First-principles data

Ca2LaAg2Ga7 [R-3m] by SevenNet-0 (machine-learned potential) -> E_f -0.43 eV atom⁻¹
Ag₃AsS₄ (silver thioarsenate) [Pmn2₁], at 1.5 gigapascals by HSE06 hybrid DFT -> calculated smallest direct gap 1.760 eV
AsGaIn₄N₄ [I4̄m2] by DFT (PBEsol) -> lowest ω_opt(Γ) (< 0 if imaginary) 36.37 cm^-1
F₆NO₂Pt [Cmmm], +1.6% strain along the [010] axis, no transverse cell relaxation by rev-vdW-DF2 -> electronic DOS in a window of about ±0.2 eV centered on the Fermi energy 0.715 states/eV per atom, spin polarization near EF -72.11 %, maximum local spin moment 0.456 μ_B, total energy per atom referenced to zero strain -0.159 meV/atom, uniaxial stress σ (positive in tension) 0.704 GPa
CrC [Fm-3m] by DFT-LDA -> electronic DOS in a window of about ±0.2 eV centered on the Fermi energy 1.067 states/eV per atom, ⟨vF⟩ 3.127 10⁵ m/s, maximum local spin moment 0.088 μ_B
Ru2Al3 [I4/mmm], -1% biaxial strain in the (001) plane by r2SCAN meta-GGA -> strain component in the direction normal to (001) 0.801 %
CrMoRu6 [P-6m2], +3% uniaxial strain along [11-20], other dimensions held by HSE06 hybrid DFT -> calculated bandgap 0.00 eV
Ni3Ag6Sn2Bi [P3m1] by SevenNet-l3i5 (machine-learned potential) -> volume 18.1 Å3/atom
C12H4F4I2O2 [P-1] by r2SCAN+D3(BJ) -> calculated smallest direct gap 1.274 eV
Ga4Al3As7 [P1] by mBJ -> calculated smallest direct gap 2.025 eV
Mg2Sn2PAs3 [Cc] by PBEsol+D3(BJ) (remark: doubtful: it includes the strain energy of another functional's geometry) -> E_f -0.18 eV atom⁻¹
Cu₂SSc₂Se₂Te [P1] by r2SCAN0 -> calculated bandgap 1.98 eV
Mn₃Se₄ (manganese selenide) [Fd3̄m], cell parameters taken from Ni₃Se₄ by optPBE-vdW -> net magnetization 1.22 μB per atom
AuGeInS₄ [I4̄] by r2SCAN meta-GGA -> calculated smallest direct gap 1.394 eV
Co4AgNi [P-6m2] by DFT-LDA (remark: doubtful: it includes the strain energy of another functional's geometry) -> E_f 0.21 eV atom⁻¹
WAlO4 [P21/c] by r2SCAN meta-GGA -> volume 10.1 Å3/atom; vs measured: WAlO4 (C2/m): volume 9.78 Å³/atom (diffraction)
Ir2Ni4In2C [P4/mmm] by r2SCAN meta-GGA -> unit cell dimension a 3.958 Å, c-axis length 7.412 Å, calculated density 12.31 g/cc, mean NN distance 2.270 Å
KNi₂S₂ (potassium nickel sulfide) [I4/mmm] by vdW-DF3-opt1 -> electronic DOS in a window of about ±0.2 eV centered on the Fermi energy 1.123 states/eV per atom
Sr₃CuPtO₆ (strontium copper platinum oxide) [C2/c] by EV93 -> maximum local spin moment 0.560 μ_B
CN₃Nb₃Ti [R3m], -4.5% (101̄0) biaxial strain by MVS -> electronic DOS in a window of about ±0.2 eV centered on the Fermi energy 0.357 states/eV per atom
NaCl-type zirconium monosulfide by r2SCAN meta-GGA -> calculated density 5.740 g/cc, mean NN distance 2.613 Å, unit cell dimension a 5.225 Å, average of the 6 shortest interatomic distances from the Zr site 2.613 Å; vs measured: a = 5.25 Å (cF8)
tiemannite (mercury selenide), cell parameters taken from CdSe by DFT-LDA (remark: without LO-TO splitting) -> highest phonon wavenumber at q = 0 (without LO–TO splitting) 144 cm^-1; vs measured: unstrained HgSe (F-43m): highest zone-centre phonon 133 cm⁻¹ (90 K, Raman scattering)
O₆Si₂Sn [C222], -1.2% (001) biaxial strain by rigid-ion Morse (force field) -> total energy per atom referenced to zero strain 1.463 meV/atom, ⟨σ∥⟩ (tension positive) -1.146 GPa
AuHSe [P1̄] by BEEF-vdW -> volume 22.8 Å3/atom
diaboleite (Cl₂CuH₄O₄Pb₂) by HSE06 hybrid DFT -> onset of the high-absorption region (α ≥ 10/μm) 6.079 eV, reflectance at 589 nm 8.418 %, RI at 589 nm 1.817, imaginary refractive index (589 nm) 0.000, RI at 193 nm 2.143, imaginary refractive index (193 nm) 0.278; vs measured: refractive index 1.98 (diaboleite, single crystal)
Ga₂STe₂ [R3̄m], cell parameters taken from Sb₂STe₂ by vdW-DF2 -> electronic DOS in a window of about ±0.2 eV centered on the Fermi energy 0.849 states/eV per atom
LaZrN₂ (lanthanum zirconium nitride) [R3̄m], +0.75% (0001) biaxial strain by DFT (PBEsol) -> volume 14.4 Å3/atom
AsLi₂S₄Tl [I4̄2m] by DFT-LDA -> E_f -0.71 eV atom⁻¹
Al3NbMo4 [P4/mmm], -1% biaxial strain in the (100) plane by DFT-LDA -> electronic DOS in a window of about ±0.2 eV centered on the Fermi energy 0.586 states/eV per atom
Cd3BeSe4 [R3m] by DFT (PBEsol) -> bulk elastic modulus 55 GPa
UCoGe [P63/mmc] by PBEsol+SOC -> net magnetization 0.45 μB per atom; vs measured: UCoGe (orthorhombic TiNiSi type, Pnma): saturation moment per atom 0.01967 μB (single crystal, 0 K, magnetization versus temperature)
delafossite silver gallium oxide [R3̄m] by PET-OMat-S (machine-learned potential) -> volume 12.5 Å3/atom; vs measured: AgGaO2 (Pna21): volume 13.59 Å³/atom (293 K, diffraction)